First-principles data

1. titanium molybdenum nitride (Ti3MoN4) [I4/mmm]: r²SCAN volume 9.6 Å3/atom
2. (NH4)2W3(S2)6S [P31m]: HSE06+D3 volume 18.9 Å3/atom
3. forsterite (dimagnesium silicate): HSE06 volume 10.3 Å3/atom [measured: volume = 10.37 Å³/atom (295 K, diffraction)]
4. rubidium aluminate [I-42d]: r²SCAN volume 15.5 Å3/atom [measured: RbAlO2 (Fd-3m): volume = 15.47 Å³/atom (diffraction)]
5. YBi7S12 [P21/m]: r2SCAN+rVV10 volume 24.4 Å3/atom
6. Ba3Hf3O6(BO3)2 [P-62m]: r²SCAN volume 14.2 Å3/atom
7. intermetallic YScMg14 [F-43m]: r²SCAN volume 23.6 Å3/atom
8. Re8OsSiAs20 [C2/m]: r2SCAN+rVV10 volume 16.8 Å3/atom